DFT results

dialuminum tritelluride (Al2Te3) [Cc], at 1.5 GPa by r2SCAN meta-GGA => volume per atom 31.0 Å^3/atom
trigonal Ge2Bi2Te5 by r2SCAN meta-GGA (remark: doubtful: it includes the strain energy of another functional's geometry) => ΔEf -0.14 eV per atom; vs lab value: formation enthalpy -210 kJ/mol (powder, 298 K, EMF of concentration cells)
Ir3PtSn8 [Pm-3m] by HSE06 hybrid DFT (remark: doubtful) => density of states N(E) averaged over approximately EF ± 0.4 eV 0.260 states/eV per atom, mixing energy relative to PtSn2 and IrSn2 in the Fm-3m structure -32.99 meV atom⁻¹
HfVSn [I4/mmm] by rev-vdW-DF2 => volume per atom 19.5 Å^3/atom
Ba2ZrPbO6 [I4/m] by revPBE0 => calculated band gap 4.43 eV
SrIn2S4 [I422] by PET-MAD-S 1.6+D3(BJ) (machine-learned potential) => Voigt–Reuss–Hill shear modulus 20.75 GPa, isotropic Young's modulus in the Voigt–Reuss–Hill (VRH) scheme 52.49 GPa, elastic stiffness constant C11 58.79 GPa, elastic stiffness constant C12 21.09 GPa, elastic stiffness constant C13 18.44 GPa, elastic stiffness constant C33 112.5 GPa
ordered SrCdSi0.5Ge0.5 [P4mm], on the lattice of Sr2Mg2SiGe by optPBE-vdW => density of states N(E) averaged over approximately EF ± 0.2 eV 0.219 states/eV per atom
disodium diselenide (NaSe) [P-1] by HSE06 hybrid DFT => calculated smallest direct gap 2.140 eV
wurtzite BeSe [P63mc], +3% biaxial strain in the (11-20) plane, other dimensions held by HSE06 hybrid DFT => calculated band gap 4.05 eV; vs lab value: unstrained BeSe (F-43m): band gap 4.0 eV
Ta2WO8 [Cm] by r2SCAN meta-GGA (remark: doubtful: two programs disagree under PBEsol) => lattice parameter c 3.890 Å
ordered Rb0.5Cs0.5NaSe0.5S0.5 [Imm2] by DD-r²SCANH => calculated smallest direct gap 4.367 eV
Ag4TiTe3S [Cm] by DFT (PBEsol) => volume per atom 26.1 Å^3/atom
Co2SnGe2 [P-3m1] by r2SCAN meta-GGA => ρ0λ along c 13.22 10⁻¹⁶ Ω m²
3R-tungsten(IV) sulfide, +2.25% shear strain between [11-20] and [0001] by MACE-MPA-0+D3(BJ) (machine-learned potential) => lowest q = 0 optical phonon frequency ν_opt (minus sign if imaginary) 276.6 1/cm
TiTaAl [P6_3/mmc] by PET-MAD-S 1.6 (machine-learned potential) => ΔEf -0.33 eV per atom
RbVI3 [P6_3/mmc], on the lattice of CsVI3 by PBEsol+SOC => magnetic moment per atom 0.60 μ_B/atom